Calculated properties

crystal & symmetry & system & method & remark & result & measured \\
\hline
tetragonal GeScV & I4/mmm, tetragonal & - & r2SCAN meta-GGA & - & shear modulus G 59 GPa; Young's modulus 147 GPa & - \\
tetragonal Au2S2Sr & I41/amd, tetragonal & (100) surface & r2SCAN meta-GGA & perhaps lowered by a distortion & E_surf 0.50 J/m^2 & - \\
tetragonal Cu2O4Zr & I41/a, tetragonal & - & HSE06 hybrid DFT & - & calculated energy gap 2.72 eV & - \\
monoclinic Al2O5Zn2 & C2/m, monoclinic & - & r2SCAN meta-GGA & - & calculated direct gap E_g^dir 2.07 eV & - \\
CaZrWN4 & Pnma & - & r2SCAN meta-GGA & - & mass density 5.90 g/cc; energy of cohesion 6.27 eV/atom & - \\
monoclinic GeSe3Tl & Cc, monoclinic & - & r2SCAN meta-GGA & - & mass density 5.52 g/cc; energy relative to competing phases 29 meV/atom; energy of cohesion 3.06 eV/atom & - \\
monoclinic F7FeZr & P21, monoclinic & - & r²SCAN+U+rVV10 & - & volume 12.4 Å^3/atom & - \\
NbCrPt5 & Immm & - & r2SCAN meta-GGA & - & net magnetization 0.03 μB per atom & - \\
monoclinic InN4Y3 & P2/c, monoclinic & - & r2SCAN meta-GGA & - & volume 14.2 Å^3/atom & - \\
monoclinic Ba2BiGe2 & P21/m, monoclinic & - & r2SCAN meta-GGA & - & enthalpy of formation -0.72 eV/atom & - \\
orthorhombic MgS4Sc2 & Imma, orthorhombic & - & a learned potential, on a structure that the potential relaxed and DFT didn't & - & equilibrium volume V_0 from ML force field relaxation only (no DFT relaxation) 19.80 Å^3/atom; MLFF formation energy E_form of the MLFF-optimised structure without DFT re-optimisation -2.036 eV/atom; MLP-predicted formation energy with respect to competing phases for a structure relaxed by the MLP only, without DFT 44 meV/atom & MgS4Sc2 (Fd-3m): volume = 21.43 Å³/atom (diffraction) \\
orthorhombic AcO3Ti & Pnma, orthorhombic & u: 3.7, j: 0.41, bands: r2scan, kelvin: 600 & r²SCAN+DMFT on the frontier bands at 600 K with U = 3.7 eV and J = 0.41 eV & - & instantaneous local magnetic moment along one axis from DMFT on the frontier bands 1 Bohr magnetons & - \\